Calculated properties

BaSrNiO4 (Cmcm) by DFT-PBEsol -> density 6.184 g cm⁻³, average nearest-neighbor distance 2.103 Å, lattice parameter along the a axis 5.454 Å, lattice parameter b 12.53 Å, length of lattice vector c 5.462 Å, mean separation ⟨d⟩ between barium and its 9 closest neighbors 2.682 Å
GaAl2P3 (P3m1), neutral Ga vacancy defect (VGa) (site 2 of 2), simulation box of 48 atoms by DFT-HSE06 (remark: doubtful: the moment doesn't fit the electron count, so bands are partly filled on this k-mesh) -> calculated maximum bandgap in the neighbourhood of the Fermi energy 1.164 eV, calculated HOMO-LUMO gap 0.000 eV, M_tot per cell 1.5 μ_B, largest atomic spin magnetic moment 0.306 μ_B
Y2RhZn6 (P-3m1) by DFT-PBEsol -> incompressibility 97 GPa
La4SbSe2S (Imma) by DFT-HSE06 -> mean density of states in a window of roughly ±0.4 eV centred on E_F 0.419 states/eV per atom
ordered Cd0.25Hg0.75Se (I-42m), Cl at the Se position (ClSe), 1 of 16 replaced by DFT-HSE06 -> calculated HOMO-LUMO gap 0.000 eV, calculated maximum bandgap in the neighbourhood of the Fermi energy 0.226 eV
ordered GaAs0.75Sb0.25 (Pmm2), Sn at the As position (SnAs) (site 1 of 2), 1 of 12 replaced by DFT-PBEsol (remark: doubtful) -> energy of substitution 1.07 eV
Cs6TeSO8F2 (F-43m) by DFT-r2SCAN (remark: doubtful) -> harmonic average of the effective mass of holes over crystal directions 4.116 mₑ
TlFeSe2(100) slab (C2/m), 10.3 Å slab by PBEsol+DMFT (remark: not the ground state) -> largest long-lived d-shell local moment in the paramagnetic state 1.160 μ_B, largest equal-time local magnetic moment of any d shell 2.113 μ_B, quasiparticle mass enhancement factor m*/m_b 2.384
Zn2SeTe (R3m) by B1WC -> calculated energy gap 1.40 eV [expt.: ZnSe0.5Te0.5 (alloy, F-43m): band gap 2.3 eV]
PuTe2(101) slab (P4/nmm), 7.8 Å slab by DFT-r2SCAN -> net magnetic moment μ 1.67 μ_B/atom
Ti3C2Si MAX phase, Pd at the Si position (PdSi), 1 of 8 replaced by DFT-r2SCAN -> lattice parameter along the a axis 3.068 Å, length of lattice vector c 17.77 Å, mean dopant-site bond length (CN = 6) 2.748 Å, relative change in volume per atom 0.547 %
IrNiCu2(110) slab (P4mm), 3.7 Å slab by r2SCAN+rVV10 -> specific surface energy 2.57 J m-2
ordered Na0.5Li0.5BaH3 (P4/mmm), Ca at the Na position (CaNa), 1 of 4 replaced by DFT-HSE06 -> calculated maximum bandgap in the neighbourhood of the Fermi energy 3.001 eV, calculated HOMO-LUMO gap 0.000 eV
Si5C3 (P3m1), neutral C interstitial, 32-atom cell, Si-rich by rMS-RPBEl (remark: doubtful: it includes the strain energy of another functional's geometry) -> energy of formation 1.66 eV
Co2AlSi2 (P-3m1), Ge substituting for Al, 1 in 9 by DFT-PBEsol -> energy of substitution 0.73 eV
Zr2Ni4GaSb(10-10) slab (P-3m1), 3.6 Å slab by DFT-r2SCAN -> average nearest-neighbor distance 2.400 Å, distance between the top and bottom atomic planes of the slab 2.419 Å, shortest interatomic distance d_min 2.358 Å
ordered In0.8Al0.2N (R3m), O at the N position (ON) (site 5 of 5), 1 of 15 replaced by DFT-r2SCAN (remark: doubtful) -> energy of substitution -2.31 eV
AgSbS2 (Pnma) by PET-OMAD-S (machine-learned potential) (remark: without LO-TO splitting) -> highest Γ-point phonon frequency 330 cm⁻¹
PdCrO4 (Cmmm), (100) surface, 9.4 Å film by r2SCAN+rVV10 -> mean density of states in a window of roughly ±0.2 eV centred on E_F 0.353 states/eV per atom, near-E_F spin polarization 83.73 %, largest atomic spin magnetic moment 2.102 μ_B
TiAuAl (F-43m), Pb at the Al position (PbAl), 1 of 8 replaced by DFT (LDA) (remark: doubtful: it includes the strain energy of another functional's geometry) -> energy of substitution 1.45 eV
Fe2PtPd (P4/mmm), (110) surface, 5.7 Å film by DFT-HSE06 (remark: doubtful: the run may have ended in a false, metastable or unconverged electronic or spin state) -> net magnetic moment μ 1.86 μ_B/atom
MgTaRuIr (F-43m) by PET-OMAD-S (machine-learned potential) -> formation enthalpy -0.50 eV atom⁻¹
Ag3Ga2, (0001) slab, about 11 Å thick, with tin in place of the outermost gallium by DFT (LDA) (remark: doubtful: the cells may differ in a second way, such as a distortion that only some of them made, so their differences needn't come from the stated change) -> E_vac − E_F 4.53 eV
Au (R-3m), (0001) surface, 21.4 Å film by rev-vdW-DF2 -> E_vac − E_F 5.56 eV [expt.: Au (fcc, Fm-3m): work function 5 eV (UPS)]
ordered BaCoSi0.25Ge0.75 (I4mm) by DFT-PBEsol -> density 5.578 g cm⁻³, average nearest-neighbor distance 2.598 Å, lattice parameter along the a axis 5.610 Å, length of lattice vector c 19.51 Å, mean separation ⟨d⟩ between silicon and its 4 closest neighbors 2.241 Å, mean separation ⟨d⟩ between germanium and its 4 closest neighbors 2.322 Å
ordered Sc0.25In0.25Ga0.5N (C2/m), Si at the Ga position (SiGa), 1 of 8 replaced by DFT-HSE06 (remark: doubtful: it includes the strain energy of another functional's geometry) -> energy of substitution 0.89 eV
Ta2Co (I4/mcm), Ni substituting for Ta, 1 in 16 by SOGGA -> mean density of states in a window of roughly ±0.4 eV centred on E_F 0.918 states/eV per atom
SnSSe(001) slab (F-43m), 10.6 Å slab by DFT-HSE06 -> electron affinity (EA) 4.98 eV
ZnSiO3 (Pnc2) by DFT-PBEsol -> transverse elastic wave velocity in the polycrystal 4.158 km/s, Θ_D (elastic) 674.1 K
RhTe6Br3 (R-3c), S substituting for Br, 1 in 12 by DFT-PBEsol (remark: doubtful: the moment doesn't fit the electron count, so bands are partly filled on this k-mesh) -> M_tot per cell 0.562 μ_B, largest atomic spin magnetic moment 0.103 μ_B
AgZn2MnS4 (I-42m), Al at the Zn position (AlZn), 1 of 8 replaced by DFT-r2SCAN -> lattice parameter along the a axis 5.401 Å, length of lattice vector c 11.34 Å, mean dopant-site bond length (CN = 4) 2.274 Å, relative change in volume per atom 0.515 %
La3ZnN (R-3c), F at the N position (FN), 1 of 6 replaced by SG4 -> mean density of states in a window of roughly ±0.4 eV centred on E_F 0.755 states/eV per atom